Simulation summary

Crystal & Space group & System & Functional & Remark & Result & experiment \\
\hline
Nb3Mo2Rh & P4/mmm & - & r2SCAN meta-GGA & - & lattice constant a 3.220 Å; lattice constant c 9.534 Å; density 9.634 g/cm³; mean distance to the nearest neighbour 2.756 Å; mean distance from Nb to its 14 nearest neighbours 2.961 Å & - \\
orthorhombic Al$_6$Ga$_3$ZrHf$_2$ & Fmmm & pressurized to 2 GPa & WC & - & density of states within about 0.4 eV of the Fermi level 0.312 states/eV per atom & - \\
trigonal ordered Mg$_{0.25}$Hg$_{0.125}$Zn$_{0.625}$Te & P3m1 & - & HISS & - & electron effective mass 0.13 electron masses & - \\
Hf2V3Mn & R-3m & - & AM05 & - & formation energy -0.2 eV per atom & - \\
orthorhombic iridium monoboride (IrB) & Pnma & - & HSEsol & - & volume 11 Å³ per atom & - \\
monoclinic Bi$_2$Sr$_2$O$_2$Te$_3$ & C2/m & - & HISS & doubtful & electron effective mass 0.31 electron masses & - \\
NiCuAl & Cmcm & - & r2SCAN meta-GGA & - & lattice constant a 3.066 Å; lattice constant b 11.84 Å; lattice constant c 3.860 Å; density 7.074 g/cm³; mean distance to the nearest neighbour 2.467 Å; shortest distance from Ni to its first shell of neighbours 2.467 Å & - \\
rhombohedral GaAg$_2$Sr & R$\bar{3}$m & ε_[1$\bar{1}$00] = +1.6%, uniaxial & r2SCAN meta-GGA & - & density of states within about 0.2 eV of the Fermi level 0.470 states/eV per atom; mean Fermi velocity 7.016 10⁵ m/s; energy relative to the unstrained cell 1.438 meV/atom; uniaxial stress, positive in tension 1.226 GPa & - \\
hexagonal Nb$_3$N & P$\bar{6}$m2 & - & r2SCAN+SOC & - & computed band gap 0.0 eV & - \\
Ga5NP4 & R3m & - & HSE06 hybrid DFT & - & formation energy -0.4 eV per atom & - \\
double perovskite NbScBa$_2$O$_6$ & - & pressurized to 8 GPa & GGA-PBEsol & - & lowest optical phonon at the zone centre (negative if imaginary) 73.23 cm⁻¹; mean lattice thermal conductivity at 300 K 7.127 W/(m K); mean lattice thermal conductivity at 300 K with a single isotope of each element 7.146 W/(m K) & - \\
Y3ScC2 & R-3m & - & PET-MAD-S 1.6 (machine-learned potential) & - & volume 22 Å³ per atom & - \\
tetragonal Zn$_3$BeSe$_4$ & I$\bar{4}$2m & - & GGA-PBEsol & without LO-TO splitting & highest zone-center phonon 482 cm⁻¹ & - \\
MoS2 & P42/mnm & - & DFT-LDA & - & volume 18 Å³ per atom & MoS2 (R3m): volume 17.61 Å³/atom (diffraction) \\
LaIrIn3 & I4mm & - & r2SCAN meta-GGA & doubtful: it relaxed to a cell whose proportions differ from the given one's by over 8% & formation energy -0.5 eV per atom & - \\
monoclinic ZnBeCd$_2$S$_3$Se & Pm & - & GGA-PBEsol & - & formation energy -0.7 eV per atom & - \\
rhombohedral PbSnO$_3$ & R3 & - & r2SCAN meta-GGA & - & formation energy -1.4 eV per atom & - \\
orthorhombic PdSe$_2$F & C222$_1$ & ε_[100] = +1%, uniaxial & r2SCAN meta-GGA & - & lattice constant a 6.623 Å; lattice constant b 7.822 Å; lattice constant c 5.911 Å; density 6.147 g/cm³; mean distance to the nearest neighbour 2.228 Å; shortest distance from Se to its first shell of neighbours 2.264 Å & - \\
tetragonal MoAgLiO$_4$ & I$\bar{4}$ & - & DFT-LDA & - & formation energy -1.9 eV per atom & - \\
rhombohedral cadmium selenide (CdSe) & R3m & ε_[1$\bar{1}$00] = -2%, uniaxial & PET-MAD-S 1.6 (machine-learned potential) & - & lowest optical phonon at the zone centre (negative if imaginary) 22.42 cm⁻¹ & - \\
tetragonal ZnSr$_4$ & I4/m & - & GGA-PBEsol & - & formation energy 0.0 eV per atom & - \\
wurtzite aluminum arsenide & P6$_3$mc & ε_[0001] = -1.2%, uniaxial & GW (G0W0 from HSE06) & - & computed smallest direct gap 2.848 eV & unstrained AlAs (zinc blende, F-43m): smallest direct gap 2.9 eV (photoresponse of surface barrier contact) \\
rhombohedral LaBaTe$_2$ & R$\bar{3}$m & (0001) plane strained biaxially by -1% & r2SCAN+D3(BJ) & - & volume 37 Å³ per atom & - \\
tetragonal ordered Ti$_2$CoAl$_{0.5}$Ga$_{2.5}$ & I4mm & - & PBEsol+DMFT & - & largest lasting moment of a d shell in the paramagnet 0.307 μB; largest instantaneous moment of a d shell 1.647 μB; mass enhancement of the quasiparticles 1.453 & - \\
cubic CoIrMnGe & F$\bar{4}$3m & pressurized to 12 GPa & r2SCAN-L & - & density of states within about 0.2 eV of the Fermi level 0.249 states/eV per atom; mean Fermi velocity 6.156 10⁵ m/s; spin polarisation near the Fermi level 98.34 %; largest spin moment on one atom 3.360 μB & - \\
triclinic GaBr$_2$I & P$\bar{1}$ & pressurized to 2 GPa & r2SCAN+D3(BJ) & - & lowest optical phonon at the zone centre (negative if imaginary) 39.74 cm⁻¹ & - \\
rhombohedral phosphorus (P) & R$\bar{3}$m & pressurized to 4 GPa & PET-OMat-S+D3(BJ) (machine-learned potential) & - & lowest optical phonon at the zone centre (negative if imaginary) 87.88 cm⁻¹ & - \\
SrSiO3 & Pm-3m & at 15 GPa & GGA-PBEsol & - & static dielectric constant 15 & SrSiO3 (C2/c) at ambient pressure: static permittivity 7 (approximate value) \\
TiRu & Pnma & - & vdW-DF-cx & - & volume 15 Å³ per atom & TiRu (Pm-3m): volume 14.42 Å³/atom (diffraction) \\
Au3Zn & P-6m2 & - & MACE-MPA-0 (machine-learned potential) & - & bulk modulus 117 GPa & - \\
WGeSi & P4/mmm & - & r2SCAN meta-GGA & - & resistivity from phonons at 300 K (in the basal plane) 20.24 μΩ cm; resistivity from phonons at 300 K (along c) 12.48 μΩ cm; electron-phonon coupling constant λ 0.112; electrons' mean free path at 300 K 30.63 nm & - \\
hexagonal CoTiGe & P$\bar{6}$2m & ε_[11$\bar{2}$0] = -2.4%, uniaxial & r2SCAN+rVV10 & - & density of states within about 0.2 eV of the Fermi level 0.601 states/eV per atom; spin polarisation near the Fermi level 17.82 %; largest spin moment on one atom 0.630 μB; energy relative to the unstrained cell 5.140 meV/atom; uniaxial stress, positive in tension -5.105 GPa & - \\